DFT results

GeMg₂O₄ (space group Fd3̄m), [001] axis strained uniaxially by +1.2%
functional: DFT (PBEsol)
volume: 10.1 Å³/atom
observed: unstrained GeMg2O4 (Fd-3m): volume = 10.01 Å³/atom (diffraction)

Li₄S₅SeSi₂ (space group P1)
functional: SevenNet-l3i5 (machine-learned potential)
formation energy: -1.02 eV/atom

BrCl₅CsSbZn (space group P1)
functional: r2SCAN meta-GGA
formation energy: -1.38 eV/atom

MgCu2SiS4 (space group Pmn21), +1% biaxial strain in the (001) plane
functional: HSE06 hybrid DFT
computed band gap: 3.04 eV
observed: unstrained MgCu2SiS4 (orthorhombic, Pmn21): band gap = 3.2 eV

InLi₅O₄ (space group C2/m)
functional: HSE06 hybrid DFT
computed band gap: 3.30 eV

SnGeO2 (space group P4/nmm), +1% uniaxial strain along [100]
functional: rVV10
computed band gap: 1.05 eV

As₄GaInV₂ (space group Amm2)
functional: HSE06 hybrid DFT
net magnetic moment: 0.50 μB/atom

Li₃N (space group Pm3̄m)
functional: MACE-MPA-0 (machine-learned potential)
volume: 14.6 Å³/atom
observed: Li3N (P6/mmm): volume = 11.36 Å³/atom (diffraction)

CoLaRh (space group Imma)
functional: PET-OMat-S (machine-learned potential)
remark: not the ground state; without LO-TO splitting
highest zone-center phonon frequency: 216 cm-1

L21 AlNi₂V
functional: LDA (VWN)
density of states within about 0.2 eV of the Fermi level: 0.973 states/eV per atom
mean Fermi velocity: 2.279 10⁵ m/s

Ca₂CdIn (space group P4/mmm)
functional: DFT (PBEsol)
computed band gap: 0.00 eV

Ge₃SeTe₂ (space group P3m1), -1.2% (0001) biaxial strain
functional: DFT-LDA
lowest optical phonon at the zone centre (negative if imaginary): 63.79 cm⁻¹